Calculated properties

Crystal, Space group, System, Theory, Remark, Computed band gap [eV], experiment
GaAl4N5, Imm2, +1% uniaxial deformation along [100], DFT (r2SCAN), -, 3.79, -
α-BeI2, Ibam, -, HSE06+D3(BJ), -, 4.85, -
AgAlO2, I-42d, -, DFT-PBEsol, -, 0.56, "AgAlO2 (orthorhombic β, Pna21): band gap 2.95 eV"
Cd3HgTe4, R3m, +2.25% uniaxial strain along [1-100], DFT-PBEsol, doubtful: the gap is so narrow that the bands may be crossed or inverted, 0.06, "Cd0.75Hg0.25Te (alloy, F-43m): optical gap 1.15 eV (film, electrodeposited as x = 0.72, annealed at 300 C with Hg loss, optical absorption)"
SrCuSeF, P4/nmm, -, hybrid DFT (HSE06), -, 2.42, "SrCuSeF (P4/nmm): band gap 2.8 eV (film, UV-vis-NIR optical transmission)"
NbNO, C2/m, -, DD-r²SCANH, -, 2.80, "NbNO (P21/c): optical gap 2.1 eV (at an unstated temperature, on a film)"
LiSbTe2, R-3m, -, hybrid DFT (HSE06), -, 1.14, -
Mg3BN3, P6_3/m, under 6 GPa pressure, vdW-DF2, -, 2.57, -
In4SbP3, Pm-3m, using the In4SbAs3 cell parameters, hybrid DFT (HSE06), -, 0.00, -
HfPtNi2, P4/mmm, -, HSE12s, -, 0.00, -
MgCrO4, P21/c, on the lattice of MgMoO4, r²SCANh+SOC, -, 3.96, -
CoAuCu, P3m1, +2% biaxial strain in the (11-20) plane, HISS, -, 0.00, -
Ba2LaRuO6, P-1, "biaxially strained by +1% in the (100) plane, cell otherwise fixed", TPSSh, not the ground state, 1.49, -
CsZnInBr2Cl4, C2, -, hybrid DFT (HSE06), -, 4.63, -
In3GaSe3S, Cm, under 6 GPa pressure, PBEsol+D3(BJ), -, 0.79, -
Zr2CSn MAX phase, -, -, DFT (r2SCAN), -, 0.00, -